Simulation summary

HSEsol predicts that SbCl3 (space group P-31m, No. 162) has a calculated lowest direct band-gap energy E_dir of 3.192 eV.
SevenNet-l3i5 (machine-learned potential) predicts that Ni3PdFeCo3 (space group P4mm, No. 99) has a V/N of 11.8 Å3/atom.
SevenNet-l3i5 (machine-learned potential) predicts that TaRuCu4 (space group F-43m) has an E_form of -0.01 eV atom⁻¹.
LDA+SOC predicts that PdAuBaGe2 (space group I-4m2, No. 119) has a mean density of states in a window of roughly ±0.2 eV centred on E_F of 0.582 states/eV per atom.
Measurements on C6H12N2O4 (P-1) find a volume of 8.17 Å³/atom (120 K, diffraction). PBEsol+D3(BJ) gives C6H12N2O4 (space group P-1, No. 2) a V/N of 7.9 Å3/atom.
HSE06 predicts that UNaSe4 (space group R-3m, No. 166) (remark: doubtful: this method may have relaxed the cell to another structure than the given one) has a mean density of states in a window of roughly ±0.2 eV centred on E_F of 0.666 states/eV per atom.
r2SCAN predicts that MgNiN (space group P4/mmm) has a lowest Γ-point phonon frequency excluding acoustic modes (imaginary reported as negative) of 212.9 cm-1.
HSE06 predicts that Mg2Ge2NSb3 (space group C2, No. 5) has a calculated energy gap of 0.38 eV.
HSE06 gives Ta5TiNb2 (space group Imm2, No. 44) (remark: doubtful: it includes the strain energy of another functional's geometry) an E_form of 0.02 eV atom⁻¹.
evGW0@PBEsol predicts that ZrPbSi2O7 (space group C2, No. 5) (on the lattice of CaZrSi2O7) has a calculated energy gap of 5.64 eV.
PBEsol predicts that Mn2TaNbO8 (space group P2) has a magnetic moment of 0.67 μB per atom.
EAM (force field) gives Ni2PdPt2Co5 (space group P4/mmm, No. 123) a polycrystalline shear modulus in the Voigt-Reuss-Hill approximation of 60.84 GPa, a Hill-averaged Young's modulus of 164.9 GPa, a single-crystal elastic constant C11 of 284.5 GPa, a single-crystal elastic constant C12 of 122.8 GPa, a single-crystal elastic constant C13 of 171.5 GPa and a single-crystal elastic constant C33 of 209.8 GPa.
r2SCAN predicts that AgCr2S4 (space group Fd-3m, No. 227) (spins up-up-down-down) has a calculated energy gap of 0.00 eV.
PBEsol gives Cd3HgSe2Te2 (space group R3m, No. 160) (-1% biaxial strain in the (10-10) plane) a calculated energy gap of 0.00 eV.
PET-OMat-S (machine-learned potential) predicts that Sn4CuAg4Au (space group Pm, No. 6) (at 4 GPa) has a V/N of 20.8 Å3/atom.
SevenNet-l3i5+D3(BJ) (machine-learned potential) gives TaScN2O (space group P4mm, No. 99) an E_form of -1.83 eV atom⁻¹.